Simulation summary

| crystal | symmetry | experiment | theory | ΔEf [eV atom⁻¹] |
|---|---|---|---|---|
| chalcopyrite copper gallium sulfide | I-42d | - | revPBE | -0.5 |
| Rb3Ta2AsS11 | Cc | - | B3LYP | -1.0 |
| L12 YPd3 | Pm-3m | formation enthalpy = -316 kJ/mol (direct synthesis calorimetry) | LAK | -0.8 |
| Cd4As2Br3 | Pa-3 | - | revPBE+D3 | -0.4 |
| CsInCl3 | I4/m | - | HSE06 | -1.6 |
| Cs2CO3 | P21/c | formation enthalpy = -274.2 kcal/mol (298 K) | PBE | -1.7 |
| hexagonal perovskite Ba5Nb4O15 | - | - | vdW-DF2 | -3.3 |
| AlCl3 (aluminium chloride) | C2/m | formation enthalpy = -704.3 kJ/mol (298.15 K, evaluated thermochemical table) | optB88-vdW | -1.8 |
| 1T-titanium disulfide | P-3m1 | formation enthalpy = -407 kJ/mol (powder, thermochemical tables of Kubaschewski et al.) | LAK | -1.5 |
| 1T-CrTe2 | P-3m1 | - | vdW-DF3-opt2 | -0.2 |
| chalcopyrite cadmium silicon arsenide | I-42d | formation enthalpy = -74.5 kJ/mol | r2SCAN-L | -0.2 |
| half-Heusler ZrCoSb | F-43m | - | HSE06, corrected for spin-orbit coupling | -0.7 |